Within GGA-PBEsol, Rb2ZnGeSe4 [I-42m] (-1% (100) biaxial strain) is found to have a lowest zone-centre optic mode frequency (negative when imaginary) of 51.53 cm^-1, an average electronic part of the relative permittivity of 5.784 and a zero-frequency electronic refractive index (directional average) of 2.405.
ordered HgAs0.25P1.75 [P1] was studied in GGA-PBEsol, where its S-wave velocity of the polycrystalline material equals 2.154 km/s and its θD from elastic constants equals 251.5 K.
ScCo2Sn [Fm-3m] (-1.5% biaxial strain in the (001) plane) was studied in PBEsol+DMFT, where its largest lasting magnetic moment of any d shell in the paramagnetic regime equals 0.464 Bohr magnetons, its largest instantaneous d-shell magnetic moment equals 1.428 Bohr magnetons and its quasiparticle mass enhancement equals 1.969.
Within r²SCAN, Ga3Al2As3P2 [Cm] is found to have a lowest zone-centre optic mode frequency (negative when imaginary) of 74.65 cm^-1.
Within SevenNet-0 (machine-learned potential), LiPbBr3 [P21/m] is found to have a volume of 36.2 Å³/atom.
Within r²SCAN, MgCdZn2Se4 [I-42m] is found to have a reciprocal of the direction-averaged inverse hole effective mass of 0.351 m0 and a maximum zone-centre vibrational frequency of the computational cell of 303.8 cm^-1.
Within HSE06, SrCuF4 [I4/mcm] is found to have a computed band gap of 5.26 eV.
Within MS-B86bl, Nb2AlN [R-3m] is found to have an average DOS within approximately ±0.2 eV of the Fermi level of 0.677 states/eV per atom and a mean Fermi velocity ⟨vF⟩ of 2.674 10⁵ m/s.
Within SevenNet-l3i5 (machine-learned potential), TiCu2Si [P4/mmm] (remark: without LO-TO splitting) is found to have a maximum zone-center phonon frequency (no LO-TO splitting) of 325 cm^-1.
Within HSE06, Sc2RuMg2 [I4/mmm] (remark: without LO-TO splitting) is found to have a maximum zone-center phonon frequency (no LO-TO splitting) of 307 cm^-1.
NbRhSn [F-43m] was studied in PET-MAD-S 1.6 (machine-learned potential), where its volume equals 19.5 Å³/atom. As measured, it has a volume of 19.21 Å³/atom (diffraction).
Within GGA-PBEsol, lithia [P42/mnm] (remark: without LO-TO splitting) is found to have a maximum zone-center phonon frequency (no LO-TO splitting) of 692 cm^-1. In the lab, Li2O (antifluorite, Fm-3m) shows a highest zone-centre phonon of 520 cm⁻¹ (powder, Raman spectroscopy).
Within DD-RSH-CAM, LuCoH6 [R-3m] is found to have a computed smallest valence-to-conduction band gap at the same k-point of 3.464 eV.
Within GGA-PBEsol, Ba2Sc2O5 [P4/mmm] (under 9 GPa) is found to have a computed smallest valence-to-conduction band gap at the same k-point of 1.640 eV.
Mg3Hf3Cu3ZnIn2 [Imm2] was studied in PET-MAD-S 1.6 (machine-learned potential), where its modulus of rigidity (Hill average) equals 40.08 GPa, its Hill-averaged Young's modulus equals 104.9 GPa, its maximum zone-centre vibrational frequency of the computational cell equals 283.4 cm^-1, its energy relative to the composition-weighted average of MgHfCuZn and MgHfCuIn in their F-43m forms equals -5.465 meV/atom, its ν (Hill average) equals 0.308 and its longitudinal acoustic velocity (polycrystalline average) equals 4.111 km/s.
NiAu4Ag [P4/mmm] was studied in SevenNet-l3i5 (machine-learned potential) (remark: without LO-TO splitting), where its maximum zone-center phonon frequency (no LO-TO splitting) equals 159 cm^-1.
Within r2SCAN+D3(BJ)-ATM, zircon-type scandium vanadate [I41/amd] is found to have a lowest zone-centre optic mode frequency (negative when imaginary) of 99.51 cm^-1, an average electronic part of the relative permittivity of 4.671, a zero-frequency electronic refractive index (directional average) of 2.161 and a birefringence (ne − no) of 0.186.
La2Ni2I [P-6m2] was studied in GGA-PBEsol, where its average DOS within approximately ±0.2 eV of the Fermi level equals 0.956 states/eV per atom, its direction-averaged Drude plasma frequency equals 2.446 eV, its free-carrier plasma energy in the ab plane equals 2.779 eV, its Drude plasma energy ħω_p along the c axis equals 1.581 eV, its ρ × λ (directional average) equals 21.93 10⁻¹⁶ Ω m² and its product of resistivity and electron mean free path in the ab plane equals 17.17 10⁻¹⁶ Ω m².
Within r²SCAN, Sn7Se2Te5 [C2/m] ([100], [010] shear strain component = +1.5%) is found to have an elastic strain energy of 1.084 meV/atom and a tangential stress of 0.761 GPa.
Sn3Si2Ge2C3 [Cm] was studied in MACE-MPA-0 (machine-learned potential), where its volume equals 17.5 Å³/atom.
Within optB88-vdW, Fe4HfSi3 [P4/mmm] (remark: without LO-TO splitting) is found to have a maximum zone-center phonon frequency (no LO-TO splitting) of 416 cm^-1.
Within r²SCAN, ordered Ta0.5Nb2.5Ru [I4/mmm] is found to have an average DOS within approximately ±0.4 eV of the Fermi level of 0.626 states/eV per atom, a maximum zone-centre vibrational frequency of the computational cell of 245.1 cm^-1 and an energy relative to the composition-weighted average of Ta3Ru and Nb3Ru in their P4/mmm forms of 7.654 meV/atom.
ScRhZn4 [F-43m] (uniaxial strain ∥ [001]: -1.2%) was studied in GGA-PBEsol (remark: doubtful), where its average electronic part of the relative permittivity equals 28.79 and its zero-frequency electronic refractive index (directional average) equals 5.365.
CaCd3F8 [Pm-3m] was studied in r²SCAN, where its computed band gap equals 4.36 eV.
zinc telluride [P6422] ([0001], [1-100] shear strain component = +2.25%) was studied in r2SCANh, where its computed band gap equals 1.55 eV. In experiments on unstrained ZnTe (F-43m), the band gap is 2.39 eV (2 K).
SnWMoS6 [Cm] (uniaxial strain ∥ [010]: +1%) was studied in rVV10, where its computed band gap equals 0.22 eV.
Rh4Sn3Pb5 [P-43m] (+2.4% uniaxial strain along [110], other dimensions held) was studied in r2SCAN+rVV10+SOC, where its elastic strain energy equals 4.401 meV/atom and its axial stress under uniaxial loading (tensile positive) equals 2.674 GPa.
Within MACE-MPA-0 (machine-learned potential), Hf3ScAg4 [I4mm] is found to have a modulus of rigidity (Hill average) of 48.82 GPa, a Hill-averaged Young's modulus of 127.8 GPa, an elastic stiffness c11 of 199.8 GPa, an elastic stiffness c12 of 44.19 GPa, an elastic stiffness c13 of 95.06 GPa and an elastic stiffness c33 of 138.1 GPa.
gamma-Si3N4 [Fd-3m] (+1.8% shear strain between [001] and [110]) was studied in r2SCAN+D3(BJ), where its low-frequency dielectric constant equals 11.9. Experimentally, unstrained Si3N4 (phase not stated) has a static permittivity of 7 (microwave).
silicon phosphide [R3m] was studied in HSE06+D3(BJ), where its computed smallest valence-to-conduction band gap at the same k-point equals 2.699 eV. In the lab, SiP (Cmc21) shows a band gap of 1.71 eV.
Within GGA-PBEsol, BaMgAl [I4/mmm] (+2% strain along the [110] axis, no transverse cell relaxation) is found to have an average DOS within approximately ±0.2 eV of the Fermi level of 0.707 states/eV per atom, an elastic strain energy of 1.975 meV/atom and an axial stress under uniaxial loading (tensile positive) of 1.017 GPa.
Within optPBE-vdW, NaN3 [I4/mcm] is found to have an incompressibility of 34 GPa. In the lab, NaN3 (C2/m) shows a bulk modulus of 17.56 GPa (equation of state).